DFT results

1. Zn2PtO4 (Imma, No. 74), Imma ordering, 46% unlike pairs: HSE (remark: doubtful: it includes the strain energy of another functional's geometry) enthalpy of formation -0.84 eV atom⁻¹
2. LaLi3Al2 (P6/mmm, No. 191), uniaxial strain ε = -0.5% along [11-20]: LDA (remark: doubtful: the cells may differ in a second way, such as a distortion that only some of them made, so their differences needn't come from the stated change) DOS near EF (about ±0.2 eV) 0.857 states/eV per atom
3. ordered GeS0.5Se0.5 (Pmn21, No. 31), ε_biax = +1.6% in the (010) plane, all other strains zero: GW (G0W0 from PBE) calculated band gap 1.48 eV [observed: unstrained GeS0.5Se0.5 (alloy, Pnma): band gap 1.28 eV (optical absorption)]
4. AgTi7 (Fm-3m, No. 225): optB86b-vdW DOS near EF (about ±0.2 eV) 1.920 states/eV per atom
5. Ni2PdAuSn2 (P4/nmm, No. 129): r²SCAN calculated band gap 0.00 eV
6. Co2Ag2Ru (I4mm, No. 107): PET-OMat-S (machine-learned potential) isotropic shear modulus μ (Hill approximation) 53.21 GPa, isotropic Young's modulus in the Voigt–Reuss–Hill (VRH) scheme 141.8 GPa, C11 254.0 GPa, C12 75.49 GPa, C13 111.8 GPa, C33 171.5 GPa
7. C8H26Al2N4 (P-1, No. 2), P = 3 GPa: r2SCAN+D3(BJ) unit cell dimension a 5.688 Å, cell parameter along the b axis 6.426 Å, c 8.193 Å, calculated density 1.389 g/cm³, mean nearest-neighbour distance 1.176 Å, distance from aluminum to the closest atom in its first coordination shell 1.575 Å
8. Au3Cu (Pmmn): GGA-PBEsol calculated band gap 0.00 eV [observed: Au3Cu (ordered L1_2, Pm-3m): band gap 0 eV (metallic, no gap)]